Calculated properties

SevenNet-0 (machine-learned potential) gives YTaPt₂ (No. 38) a shear modulus (Hill average) of 33.05 GPa, a Young's modulus (Hill average) of 92.77 GPa, a Poisson's ratio (Hill average) of 0.403, a longitudinal speed of sound in a polycrystal of 3.791 km/s, a transverse speed of sound in a polycrystal of 1.526 km/s and an elastic Debye temperature of 191.8 K.
MACE-MPA-0+D3(BJ) (machine-learned potential) predicts that SnSiO4 (C2) has a shear modulus (Hill average) of 15.32 GPa, a Young's modulus (Hill average) of 38.66 GPa, a Poisson's ratio (Hill average) of 0.262, a longitudinal speed of sound in a polycrystal of 3.814 km/s, a transverse speed of sound in a polycrystal of 2.167 km/s and an elastic Debye temperature of 274.3 K.
PET-MAD-S 1.6 (machine-learned potential) gives In₄AsP₃ (No. 215) a shear modulus (Hill average) of 28.20 GPa, a Young's modulus (Hill average) of 73.50 GPa, an elastic constant C11 of 85.86 GPa, an elastic constant C12 of 50.52 GPa, an elastic constant C44 of 38.57 GPa and a Poisson's ratio (Hill average) of 0.303.
MACE-MPA-0 (machine-learned potential) gives W3Mn3B4 (Amm2) a shear modulus (Hill average) of 158.3 GPa and a Young's modulus (Hill average) of 398.1 GPa.
rev-vdW-DF2 predicts that beta-indium(II) selenide has a shear modulus (Hill average) of 13.31 GPa, a Young's modulus (Hill average) of 34.07 GPa, an energy relative to the R3m structure of 1.83 meV/atom and a Poisson's ratio (Hill average) of 0.280.
PET-OMat-S (machine-learned potential) gives Ga₅PAs₄ (No. 160) a shear modulus (Hill average) of 39.91 GPa, a Young's modulus (Hill average) of 98.74 GPa, an elastic constant C11 of 122.3 GPa, an elastic constant C12 of 36.57 GPa, an elastic constant C13 of 28.61 GPa and an elastic constant C33 of 130.8 GPa.
PET-MAD-S 1.6 (machine-learned potential) gives TaZr₂Si₃C₆ (No. 156) a shear modulus (Hill average) of 72.01 GPa, a Young's modulus (Hill average) of 190.9 GPa, an elastic constant C11 of 333.9 GPa, an elastic constant C12 of 96.25 GPa, an elastic constant C13 of 93.80 GPa and an elastic constant C33 of 410.5 GPa.
DFT (r2SCAN) gives ZrOSe (P4/nmm) a shear modulus (Hill average) of 80.37 GPa, a Young's modulus (Hill average) of 204.8 GPa, an elastic constant C11 of 263.6 GPa, an elastic constant C12 of 133.2 GPa and an elastic constant C13 of 103.9 GPa.
PET-MAD-S 1.6 (machine-learned potential) predicts that lonsdaleite (C) (P63/mmc) has a shear modulus (Hill average) of 493.4 GPa, a Young's modulus (Hill average) of 1050 GPa, an elastic constant C11 of 1103 GPa, an elastic constant C12 of 83.84 GPa, an elastic constant C13 of 12.26 GPa and an elastic constant C33 of 1187 GPa. Experiment gives C (diamond, Fd-3m) a shear modulus of 535 GPa (Voigt-Reuss-Hill average) and a Young's modulus of 1141 GPa (indenter tip).
rigid-ion Morse (force field) gives BaGeSi₃O₉ (No. 188) a shear modulus (Hill average) of 58.40 GPa, a Young's modulus (Hill average) of 150.5 GPa, an elastic constant C11 of 194.9 GPa, an elastic constant C12 of 57.56 GPa, an elastic constant C13 of 79.99 GPa and an elastic constant C33 of 259.9 GPa.
PET-MAD-S 1.6+D3(BJ) (machine-learned potential) predicts that TaNbSb2 (Imm2) has a shear modulus (Hill average) of 55.83 GPa, a Young's modulus (Hill average) of 145.5 GPa, a Poisson's ratio (Hill average) of 0.303, a longitudinal speed of sound in a polycrystal of 4.392 km/s, a transverse speed of sound in a polycrystal of 2.335 km/s and an elastic Debye temperature of 281.7 K.
SevenNet-l3i5 (machine-learned potential) predicts that Li₂BiNbO₆ (No. 83) has a shear modulus (Hill average) of 62.94 GPa, a Young's modulus (Hill average) of 159.8 GPa, an elastic constant C11 of 174.7 GPa, an elastic constant C12 of 105.0 GPa, an elastic constant C13 of 36.70 GPa and an elastic constant C33 of 344.5 GPa.
MACE-MPA-0 (machine-learned potential) predicts that Pb₂ZrTaO₆ (No. 123) has a shear modulus (Hill average) of 56.75 GPa, a Young's modulus (Hill average) of 151.5 GPa, an elastic constant C11 of 222.2 GPa, an elastic constant C12 of 130.9 GPa, an elastic constant C13 of 101.7 GPa and an elastic constant C33 of 260.7 GPa.
DFT (PBE) gives Cu₂ZnZrS₄ (No. 82) a shear modulus (Hill average) of 18.88 GPa, a Young's modulus (Hill average) of 52.08 GPa, an elastic constant C11 of 88.25 GPa, an elastic constant C12 of 61.75 GPa and an elastic constant C13 of 63.71 GPa.
SevenNet-l3i5 (machine-learned potential) gives beta1-trinickel silicide a shear modulus (Hill average) of 79.14 GPa, a Young's modulus (Hill average) of 210.9 GPa, an elastic constant C11 of 279.9 GPa, an elastic constant C12 of 174.2 GPa, an elastic constant C44 of 103.8 GPa and a Poisson's ratio (Hill average) of 0.332. In the lab, it shows a Young's modulus of 139.3 GPa.
PET-MAD-S 1.6 (machine-learned potential) gives Al₂NP (No. 160) a shear modulus (Hill average) of 67.69 GPa, a Young's modulus (Hill average) of 171.3 GPa, an elastic constant C11 of 205.7 GPa, an elastic constant C12 of 59.96 GPa, an elastic constant C13 of 71.62 GPa and an elastic constant C33 of 292.7 GPa.
SevenNet-0 (machine-learned potential) predicts that YHf₂Zr (No. 25) has a shear modulus (Hill average) of 10.09 GPa, a Young's modulus (Hill average) of 29.05 GPa, a Poisson's ratio (Hill average) of 0.440, a longitudinal speed of sound in a polycrystal of 3.222 km/s, a transverse speed of sound in a polycrystal of 1.056 km/s and an elastic Debye temperature of 122.9 K.
Stillinger-Weber (force field) predicts that Zn2SeTe (P3m1) has a shear modulus (Hill average) of 32.73 GPa, a Young's modulus (Hill average) of 86.16 GPa, an elastic constant C11 of 132.4 GPa, an elastic constant C12 of 63.30 GPa, an elastic constant C13 of 49.15 GPa and an elastic constant C33 of 118.8 GPa.
MACE-MPA-0 (machine-learned potential) predicts that yttrium orthoniobate (No. 13) has a shear modulus (Hill average) of 59.62 GPa, a Young's modulus (Hill average) of 157.0 GPa, a Poisson's ratio (Hill average) of 0.317, a longitudinal speed of sound in a polycrystal of 6.446 km/s, a transverse speed of sound in a polycrystal of 3.340 km/s and an elastic Debye temperature of 476.7 K.
PET-OMat-S (machine-learned potential) gives RuPt₃GeSi₃ (No. 6) a shear modulus (Hill average) of 71.07 GPa, a Young's modulus (Hill average) of 188.1 GPa, a Poisson's ratio (Hill average) of 0.323, a longitudinal speed of sound in a polycrystal of 4.876 km/s, a transverse speed of sound in a polycrystal of 2.491 km/s and an elastic Debye temperature of 334.8 K.
MACE-MPA-0 (machine-learned potential) predicts that RuCuAl₄ (No. 123) has a shear modulus (Hill average) of 64.09 GPa, a Young's modulus (Hill average) of 162.8 GPa, an elastic constant C11 of 227.1 GPa, an elastic constant C12 of 44.16 GPa, an elastic constant C13 of 59.45 GPa and an elastic constant C33 of 290.6 GPa.
MACE-MPA-0 (machine-learned potential) gives In₂GaAlSb₄ (No. 25) a shear modulus (Hill average) of 20.71 GPa and a Young's modulus (Hill average) of 53.96 GPa.
SevenNet-l3i5+D3(BJ) (machine-learned potential) predicts that RbH₈InN₄ (No. 85) has a shear modulus (Hill average) of 8.63 GPa, a Young's modulus (Hill average) of 21.91 GPa, an elastic constant C11 of 26.05 GPa, an elastic constant C12 of 5.47 GPa, an elastic constant C13 of 13.39 GPa and an elastic constant C33 of 28.83 GPa.
SevenNet-l3i5 (machine-learned potential) predicts that Nb₄BPS₂ (No. 164) has a shear modulus (Hill average) of 62.75 GPa, a Young's modulus (Hill average) of 164.5 GPa, an elastic constant C11 of 202.2 GPa, an elastic constant C12 of 91.84 GPa, an elastic constant C13 of 124.2 GPa and an elastic constant C33 of 232.6 GPa.
DFT (PBE) predicts that double perovskite Cs₂InBiBr₆ has a shear modulus (Hill average) of 7.08 GPa, a Young's modulus (Hill average) of 19.00 GPa, an elastic constant C11 of 47.20 GPa, an elastic constant C12 of 6.48 GPa and an elastic constant C44 of 2.83 GPa.
EAM (force field) predicts that CoPt3Cu3 (Imm2) has a shear modulus (Hill average) of 46.09 GPa, a Young's modulus (Hill average) of 127.0 GPa, a Poisson's ratio (Hill average) of 0.378, a longitudinal speed of sound in a polycrystal of 3.913 km/s, a transverse speed of sound in a polycrystal of 1.735 km/s and an elastic Debye temperature of 248.4 K.
SevenNet-0 (machine-learned potential) predicts that HfNbTa₂Mo₄ (No. 123) has a shear modulus (Hill average) of 29.47 GPa, a Young's modulus (Hill average) of 84.43 GPa, an elastic constant C11 of 247.8 GPa, an elastic constant C12 of 198.2 GPa, an elastic constant C13 of 181.0 GPa and an elastic constant C33 of 262.4 GPa.
AM05 gives KLaNBr (R3m) a shear modulus (Hill average) of 21.43 GPa, a Young's modulus (Hill average) of 55.21 GPa, an elastic constant C11 of 82.91 GPa, an elastic constant C12 of 40.49 GPa and an elastic constant C13 of 19.92 GPa.
PET-MAD-S 1.6 (machine-learned potential) gives Ga₄P₃F₃ (No. 5) a shear modulus (Hill average) of 28.51 GPa, a Young's modulus (Hill average) of 73.08 GPa, a Poisson's ratio (Hill average) of 0.281, a longitudinal speed of sound in a polycrystal of 4.726 km/s, a transverse speed of sound in a polycrystal of 2.606 km/s and an elastic Debye temperature of 336.5 K.
SevenNet-l3i5 (machine-learned potential) gives SnSi7C8 (P3m1) a shear modulus (Hill average) of 116.1 GPa, a Young's modulus (Hill average) of 292.4 GPa, an elastic constant C11 of 374.1 GPa, an elastic constant C12 of 151.0 GPa, an elastic constant C13 of 86.99 GPa and an elastic constant C33 of 422.2 GPa.
RPBE predicts that wurtzite gallium mononitride has a shear modulus (Hill average) of 94.31 GPa, a Young's modulus (Hill average) of 234.3 GPa, an elastic constant C11 of 291.4 GPa, an elastic constant C12 of 98.26 GPa and an elastic constant C13 of 67.22 GPa. In experiments on GaN (P63mc), the shear modulus is 118 GPa, the Young's modulus is 294 GPa, the C11 is 390 GPa (single crystal, 300 K), the C12 is 145 GPa (single crystal, 300 K) and the C13 is 106 GPa (wurtzite, single crystal, bulk).
PET-OMat-S (machine-learned potential) gives InAl₂NAs₂ (No. 119) a shear modulus (Hill average) of 35.82 GPa, a Young's modulus (Hill average) of 93.55 GPa, an elastic constant C11 of 139.7 GPa, an elastic constant C12 of 51.79 GPa, an elastic constant C13 of 63.78 GPa and an elastic constant C33 of 93.64 GPa.